formula & symmetry & experiment & theory & result \\
\hline
Cs2 O4 Se1 & Pnma, orthorhombic & - & r²SCAN & magnetic moment 0.00 μB/atom \\
B3 Co2 Fe2 P1 & P21/m, monoclinic & - & r²SCAN & formation energy -0.23 eV/atom \\
Na2ThF6 & P-3 & - & TASK & calculated excess of the least direct gap over the band gap in TASK 0.00 eV \\
As1 Cu3 S4 & I-42m, tetragonal & band gap = 1.2 eV & HSE & calculated least direct gap 0.87 eV \\
NdMg3 & Fm-3m & - & GGA-PBE & formation energy -0.12 eV/atom \\
strontium lutetium nickel silicide SrLuNi3Si5 & Ima2, orthorhombic & - & GGA-PBE & volume 15.6 Å³/atom \\
P2 Se6 Sn1 & R3, rhombohedral & - & DD-RSH-CAM with spin-orbit coupling & calculated excess of the least direct gap over the band gap by DD-RSH-CAM 0.16 eV \\
CdTcO3 & Pnma & - & r²SCAN & largest atomic moment 1.59 μB; magnetisation 0.00 T; lead of parallel spins over the best other order -185 meV per magnetic atom \\
Tc3Rh & P63/mmc & - & r²SCAN & magnetic moment 0.00 μB/atom \\
RhSiP & Pmn21 & - & r²SCAN & volume 15.0 Å³/atom \\
TiNiSi-type LaPdSn & - & - & r²SCAN & density 8.20 g/cm³; energy above competing phases 13 meV/atom; cohesive energy 4.74 eV/atom; states at Fermi level 0.80 per eV per atom \\
thallium iron gallium oxide Tl3Fe3Ga2O11 & P321, trigonal & - & the learned potential PET-OMATPES, at its own relaxed structure and not DFT's & volume in a learned potential, at its own relaxed structure 14.47 Å³ per atom; formation energy in a learned potential, at its own relaxed structures -1.286 eV per atom; energy above rivals in a learned potential, at its own relaxed structures 112 meV per atom \\
ordered Na0.25Li0.75F & R-3m, rhombohedral & - & r²SCAN & magnetic moment 0.00 μB/atom \\
thallium gold iodide TlAuI4 & C2/c, monoclinic & - & r²SCAN+rVV10 & density 6.60 g/cm³; energy above competing phases 18 meV/atom; cohesive energy 2.27 eV/atom \\
Cr1 Fe1 O5 Si1 & C2/c, monoclinic & - & r²SCAN+U & calculated band gap 1.95 eV \\
Cu4TiSe4 & I-42m & - & r²SCAN+rVV10 & bulk modulus 74 GPa \\
hexagonal CsNiF3 & - & - & r²SCAN+rVV10 & formation energy -2.62 eV/atom \\
potassium copper tungsten sulfide KCuWS4 & I-4, tetragonal & - & HSE & calculated least direct gap 2.91 eV \\
niobium cobalt gallium silicide Nb3Co6Ga2Si & Immm, orthorhombic & - & r²SCAN & formation energy -0.38 eV/atom \\
samarium oxide Sm2O3 & P63, hexagonal & Sm2O3 (C2/m): formation enthalpy = -1823 kJ/mol (powder, 298.15 K, assessed combustion and solution calorimetry) & r²SCAN & formation energy -3.29 eV/atom \\
Na3Mg2PCl4 & R-3m & - & derived from G0W0 with the Bethe-Salpeter equation (from r²SCAN) & calculated mismatch between the optical gap and 4.4 eV 0.63 eV \\
YOCl & R-3m & - & r²SCAN+D4 & density 4.00 g/cm³; energy above competing phases -106 meV/atom \\
Ba4 F1 I4 N1 & Pnnm, orthorhombic & - & HSE & calculated band gap 2.18 eV \\
iron chromium oxide Fe4CrO8 & C2/m, monoclinic & - & r²SCAN+U & volume 10.9 Å³/atom \\